compound  symmetry  system  theory  result  observed
BrGdH  R-3m, No. 166  -  r2SCAN+rVV10  volume 20.8 Å^3/atom  -
magnesium thorium selenide Mg2ThSe4  Cccm, No. 66  -  r2SCAN+rVV10  bulk modulus B0 62 GPa  -
strontium magnesium rhodium hydride SrMgRhH6  F-43m, No. 216  -  r2SCAN  formation energy -0.40 eV/atom  -
Li-Ag-Bi compound Li2AgBi  F-43m, No. 216  -  r2SCAN  shear modulus of elasticity 18 GPa; E-modulus 47 GPa  -
VSbO4  P-421m  -  HSE06  computed direct band gap 2.23 eV  -
Y-Pt-Al compound YPt4Al4  P4/nmm, No. 129  -  r2SCAN  net spin moment 0.00 μB/atom  -
HgFe2Se4  Pc  -  r2SCAN+rVV10  density ρ 6.03 g/cc; cohesive energy 3.35 eV/atom  -
tantalum sulfide Ta7S  P4/nmm, No. 129  no spin  r2SCAN+rVV10  volume 17.6 Å^3/atom  -
potassium osmium iodide K2OsI6  P21/c, No. 14  -  PBE  largest local moment 1.24 Bohr magnetons; magnetisation μ0M 0.06 T; magnitude of the spin polarization at the Fermi level 100 %; energy of the lowest non-ferromagnetic order relative to the ferromagnetic state 11 meV per magnetic atom  -
yttrium nickel silicide Y6NiSi2  P-62m, No. 189  -  r2SCAN  net spin moment 0.31 μB/atom  -
Li3ZnInSi2  R3m  -  HSE06  computed direct band gap 0.96 eV  -
Cu7SnBi  P4/nmm  -  r2SCAN  density ρ 9.20 g/cc; cohesive energy 3.56 eV/atom; DOS(EF) 0.364 per eV per atom  -
titanium molybdenum bromide TiMoBr6  F222, No. 22  -  r2SCAN+rVV10  largest altermagnetic band splitting 0.08 eV; average AM spin splitting 0.017 eV; energy gain of the most stable altermagnetic configuration over the lowest non-altermagnetic one 3.7 meV per magnetic atom  -
magnesium manganese gallium nitride MgMn2GaN  P4/mmm, No. 123  -  r2SCAN  density ρ 5.37 g/cc; signed distance to the hull of all other phases (positive above) 104 meV per atom; cohesive energy 3.57 eV/atom; DOS(EF) 0.37 per eV per atom  -
Al2S2Te  I41md, No. 109  -  HSE06 with spin-orbit coupling  computed band gap 3.46 eV  -
Li-Mg-Tl compound LiMg2Tl  Fm-3m, No. 225  -  PBE  density ρ 5.03 g/cc; signed distance to the hull of all other phases (positive above) 17 meV per atom; cohesive energy 1.76 eV/atom; DOS(EF) 0.307 per eV per atom  -
BaLaCuO2(BO3)  P4bm  -  r2SCAN  volume 13.0 Å^3/atom  volume = 12.96 Å³/atom (diffraction)
lithium copper fluoride LiCu2F6  C2, No. 5  -  r2SCAN  net spin moment 0.33 μB/atom  -
O14P2Pb3WZn3  P321, No. 150  -  r2SCAN+rVV10  formation energy -2.05 eV/atom  -
Cl5O2S2  R3, No. 146  -  r2SCAN+D4  formation energy -0.53 eV/atom  -
ClLiO4  P-43m, No. 215  -  PBE  formation energy -0.45 eV/atom  ClLiO4 (Pnma): formation enthalpy = -91 kcal/mol (298 K)
CsTl4I5  P4/mmm  -  HSE06  computed band gap 2.55 eV  -
As4S2Se2  C2/c, No. 15  -  HSE06  computed band gap 2.20 eV  -
wurtzite OZn  -  -  HSE06  computed band gap 2.51 eV  band gap = 3.35 eV (hexagonal)